Calculated properties

Crystal	Space group	Case	Theory	Remark	Result	experiment
NaScAl4	Pm	-	PET-MAD-S 1.6 (machine-learned potential)	-	modulus of rigidity (Hill average) 23.89 GPa; Hill Young's modulus E<sub>H</sub> 63.48 GPa	-
HTaV	Cm, monoclinic	+1.5% biaxial strain in the (001) plane	rSCAN	-	theoretical band gap 0.0 eV	-
GeO<sub>4</sub>Sn	I4<sub>1</sub>md, tetragonal	-1.5% biaxial strain in the (001) plane	revPBE+D3	-	m<sub>e</sub>* 0.15 m_e	-
C<sub>5</sub>Ge<sub>7</sub>	R3, rhombohedral	-	DFT-r2SCAN	-	enthalpy of formation 0.5 eV atom⁻¹	-
NaCl-type PSc	-	-	DFT-PBE	-	atomic volume 19 A^3/atom	volume 18.74 Å³/atom (diffraction)
AlAs<sub>3</sub>Ga<sub>2</sub>	Imm2, orthorhombic	+3% biaxial strain in the (001) plane	DFT-PBEsol	-	atomic volume 24 A^3/atom	-
BInN<sub>2</sub>	P3m1, trigonal	-	DFT (LDA)	-	atomic volume 10 A^3/atom	-
Al<sub>5</sub>V<sub>2</sub>	P4/mbm, tetragonal	+1% biaxial strain in the (001) plane, other dimensions held	DFT-PBEsol	-	average DOS within approximately ±0.4 eV of the Fermi level 0.612 states/eV per atom; elastic strain energy 2.963 meV per atom; mean in-plane stress (negative in compression) 2.858 GPa	-
HfO<sub>6</sub>SnSr<sub>2</sub>	I4/m, tetragonal	+2% uniaxial strain along [110]	SevenNet-0+D3(BJ) (machine-learned potential)	-	elastic strain energy 3.561 meV per atom; stress along the uniaxial loading direction (positive for tension) 4.143 GPa	-
GeO<sub>4</sub>Si	C222<sub>1</sub>, orthorhombic	on the lattice of SnSiO4	PBE0@PBE	-	theoretical band gap 6.8 eV	-
NbZn<sub>2</sub>	Fd-3m, cubic	-	optB88-vdW	without LO-TO splitting	ω<sub>max</sub>(Γ) 324 cm⁻¹	-
ThCo2Ge2	P4/nmm	no spin	DFT-PBEsol	-	lattice parameter a 4.076 Å; unit-cell edge length c 9.601 Å; D<sub>calc</sub> 10.31 g/cm^3; average nearest-neighbor distance 2.512 Å	-
β-Co	-	no spin	DFT (LDA)	-	average DOS within approximately ±0.4 eV of the Fermi level 2.147 states/eV per atom	-
C11b CuHf<sub>2</sub>	-	+1.6% biaxial strain in the (001) plane, other dimensions held	r2SCAN+SOC	-	average DOS within approximately ±0.2 eV of the Fermi level 0.479 states/eV per atom; mean magnitude of the group velocity on the Fermi surface 3.661 10⁵ m/s	-
AgNaPbSe<sub>4</sub>Sn	C2, monoclinic	at 2 GPa	DFT-r2SCAN	-	direction-averaged hole mass m<sub>h</sub> (harmonic mean) 0.465 m_e	-
GaInSSe	-	2D slab, +1% biaxial strain in its plane	PBE0@PBE	-	theoretical band gap 2.9 eV	-
Li₂FeCuO₄	I4̄m2	-	DFT-r2SCAN	-	average DOS within approximately ±0.2 eV of the Fermi level 0.248 states/eV per atom; spin polarization near E<sub>F</sub> -9.60 %; highest spin moment of any atom 3.464 μ_B	-
GeSi<sub>7</sub>	Cm, monoclinic	started as Cm	DFT-PBEsol	-	D<sub>calc</sub> 2.734 g/cm^3; average nearest-neighbor distance 2.358 Å; lattice parameter a 12.82 Å; cell parameter along the b axis 3.872 Å; unit-cell edge length c 6.692 Å; lattice parameter β (conventional cell) 100.1 degrees	-
RuCo2Si6	P-3m1	at 5 GPa	DFT-PBE	-	average DOS within approximately ±0.2 eV of the Fermi level 0.348 states/eV per atom	-
Ba2LaRuO6	P-1	+2% uniaxial strain along [100], other dimensions held	HSE06@PBE	-	highest spin moment of any atom 1.995 μ_B	unstrained Ba2LaRuO6 (P-1): ordered moment 1.96 μB (powder, for Ru, neutron diffraction)
MgO<sub>3</sub>Zn<sub>2</sub>	P3m1, trigonal	+1.5% biaxial strain in the (0001) plane, other dimensions held	PET-MAD-S 1.6 (machine-learned potential)	without LO-TO splitting	ω<sub>max</sub>(Γ) 583 cm⁻¹	-
Bi<sub>2</sub>FeO<sub>6</sub>Sc	R3, rhombohedral	+2.4% biaxial strain in the (0001) plane	PET-OMat-S (machine-learned potential)	-	atomic volume 14 A^3/atom	-
CsInHf2O6	P4/mmm	at 6 GPa	DFT-PBE	-	lattice parameter a 4.118 Å; unit-cell edge length c 8.106 Å; D<sub>calc</sub> 8.466 g/cm^3; average nearest-neighbor distance 2.188 Å; minimum first-shell coordination distance d<sub>min</sub> of O 1.972 Å; maximum first-shell bond length around oxygen 2.081 Å	-
FeNi<sub>3</sub>	R-3m, rhombohedral	+1.5% biaxial strain in the (0001) plane	DFT-PBEsol	-	lattice parameter a 2.495 Å; unit-cell edge length c 24.00 Å; D<sub>calc</sub> 8.933 g/cm^3; average nearest-neighbor distance 2.463 Å; minimum first-shell coordination distance d<sub>min</sub> of Fe 2.463 Å; maximum first-shell bond length around iron 2.495 Å	-
sinoite (N<sub>2</sub>OSi<sub>2</sub>)	-	+1% biaxial strain in the (100) plane	WC	-	direction-averaged hole mass m<sub>h</sub> (harmonic mean) 1.998 m_e	-
HfS<sub>4</sub>Sn	C2/m, monoclinic	-	vdW-DF-cx	doubtful: it includes the strain energy of another functional's geometry	enthalpy of formation -1.1 eV atom⁻¹	-
beta-NaS	-	-1.5% biaxial strain in the (11-20) plane	PBE+D3	-	m<sub>e</sub>* 0.53 m_e	-
CGe<sub>3</sub>	P-4m2, tetragonal	+1% uniaxial strain along [100]	DFT-PBE	-	unit-cell edge length c 5.286 Å; D<sub>calc</sub> 5.404 g/cm^3; average nearest-neighbor distance 2.194 Å; minimum first-shell coordination distance d<sub>min</sub> of C 2.120 Å; maximum first-shell bond length around carbon 2.134 Å; mean strain normal to the load axis -0.257 %	-
Al4P3As	Amm2	-	DFT (LDA)	-	theoretical band gap 1.2 eV	-
Sb<sub>3</sub>ScSe<sub>2</sub>Te<sub>4</sub>	R3m, rhombohedral	-	PBE+D3(BJ)	-	atomic volume 29 A^3/atom	-
BiSe<sub>2</sub>Tl	R-3m, rhombohedral	+2.4% biaxial strain in the (0001) plane, other dimensions held	DFT-PBEsol	-	average nearest-neighbor distance 3.052 Å; minimum first-shell coordination distance d<sub>min</sub> of Tl 3.258 Å; maximum first-shell bond length around thallium 3.258 Å	-
LiS<sub>2</sub>Sc	P3m1, trigonal	-	HSEsol	-	theoretical band gap 1.5 eV	-